Computed values

According to DFT (PBEsol), ZrHfC2 in P4/mmm has a density of states within about 0.4 eV of the Fermi level of 0.154 states/eV per atom. At the optB88-vdW level, a neutral hafnium vacancy (VHf) in TiZrHfN3 in P3m1 (simulation box of 24 atoms) shows a density of states within about 0.4 eV of the Fermi level of 0.323 states/eV per atom. According to DFT (PBEsol), neutral tin on the germanium site (SnGe) in ordered Cu3Sn0.5Ge0.5 in Pmm2 (simulation box of 32 atoms) has a density of states within about 0.4 eV of the Fermi level of 0.256 states/eV per atom. At the r2SCAN meta-GGA level, a neutral C interstitial in C15 CaAl2 in Fd-3m (24-atom cell) shows a density of states within about 0.4 eV of the Fermi level of 0.391 states/eV per atom. At the revPBE level, W2NbCN2 in C2 shows a density of states within about 0.4 eV of the Fermi level of 0.276 states/eV per atom. At the DFT (PBE) level, a manganese-for-nickel substitution (MnNi) in NiCoSi4 in P4/mmm (1 out of 4) shows a density of states within about 0.4 eV of the Fermi level of 0.340 states/eV per atom, a spin polarisation near the Fermi level of -9.38 %, a net spin moment of the cell of 0.829 μB and a largest spin moment on one atom of 0.650 μB. According to r2SCAN meta-GGA, a neutral Si-on-Ti antisite (site 2 of 3) in TaTi3Si4 in Pmmm (32-atom cell) has a density of states within about 0.4 eV of the Fermi level of 0.510 states/eV per atom. At the DFT (PBE) level, a substitutional chromium impurity (CrFe) in bcc Fe in Im-3m (1 out of 32) (remark: doubtful) shows a density of states within about 0.4 eV of the Fermi level of 0.836 states/eV per atom, a spin polarisation near the Fermi level of 18.14 %, a net spin moment of the cell of 68.83 μB and a largest spin moment on one atom of 2.519 μB. According to optB88-vdW, a tungsten-for-tantalum substitution (WTa) in TaHfC2 in R-3m (doped with 25% tungsten) has a density of states within about 0.4 eV of the Fermi level of 0.292 states/eV per atom. At the DFT (PBE) level, Si7C in P-43m shows a density of states within about 0.4 eV of the Fermi level of 0.071 states/eV per atom. At the DFT (PBEsol) level, a neutral niobium vacancy (VNb) (next to 2 C and 4 N) in Nb4CN3 in Fmm2 (simulation box of 24 atoms) shows a density of states within about 0.4 eV of the Fermi level of 0.329 states/eV per atom. At the revPBE level, N substituting for C (next to 4 Si) in TaSi2C2Sn in Imm2 (10% N) shows a density of states within about 0.4 eV of the Fermi level of 0.292 states/eV per atom. At the r2SCAN meta-GGA level, ScYbSi2 in Amm2 (+0.75% biaxial strain in the (100) plane, indexed on the ordered cell) shows a density of states within about 0.4 eV of the Fermi level of 0.518 states/eV per atom. According to DFT (PBEsol), InMnNi2 in Fm-3m has a density of states within about 0.4 eV of the Fermi level of 0.674 states/eV per atom, a spin polarisation near the Fermi level of -31.65 % and a largest spin moment on one atom of 3.413 μB. In the lab, it shows an ordered moment of 3.7 μB (for Mn, 15 K, XMCD). At the r2SCAN meta-GGA level, Mo3TiSe3Te5 in P3m1 shows a density of states within about 0.4 eV of the Fermi level of 0.267 states/eV per atom. At the DFT (PBE) level, a niobium-for-tantalum substitution (Nb_Ta) (site 1 of 3) in VTaN2 in P-6 (doped with 16.7% niobium) shows a density of states within about 0.4 eV of the Fermi level of 0.243 states/eV per atom.